Computed values

tetragonal SrNi₂Ge₂ [I4/mmm, #139]; PET-OMat-S (machine-learned potential); volume 18.1 Å³/atom
orthorhombic Al₂AsPO₈ [P222, #16], biaxially strained by -1.6% in the (100) plane; PBE+D3(BJ); volume 14.2 Å³/atom
rutile GeO₂; DFT (PBE); volume 9.8 Å³/atom; vs expt.: volume 9.21 Å³/atom (diffraction)
orthorhombic SiZr₂GeO₈ [Pmm2, #25], at 1 GPa; SevenNet-l3i5+D3(BJ) (machine-learned potential); volume 10.4 Å³/atom
monoclinic HfTiV₂Si₄ [Pm, #6]; MACE-MPA-0 (machine-learned potential); volume 14.4 Å³/atom
orthorhombic NiGe, biaxially strained by -1.2% in the (001) plane; MACE-MPA-0 (machine-learned potential); volume 13.6 Å³/atom; vs expt.: unstrained NiGe (Pnma): volume 13.40 Å³/atom (diffraction)
rhombohedral GeTiN₂ [R3̄m, #166], at 15 GPa; PET-OMAD-S (machine-learned potential); volume 9.6 Å³/atom
rhombohedral Zn₂SnSiO₆ [R3, #146], biaxially strained by +1.6% in the (0001) plane; DFT (PBEsol); volume 10.4 Å³/atom
tetragonal GaAlNAs [I4̄m2, #119]; DFT (PBE); volume 16.6 Å³/atom
monoclinic In₃AlN₄ [Cm, #8], biaxially strained by +0.75% in the (001) plane; GFN1-xTB (tight binding); volume 16.2 Å³/atom
trigonal Mo₂SSe₃ [P3̄m1, #164], biaxially strained by +0.8% in the (0001) plane; PET-OMat-S+D3(BJ) (machine-learned potential); volume 19.4 Å³/atom
LaIr2 [Fd-3m], +2.4% uniaxial strain along [110]; SevenNet-l3i5 (machine-learned potential); volume 19.5 Å³/atom; vs expt.: unstrained LaIr2 (Fd-3m): volume 18.92 Å³/atom (diffraction)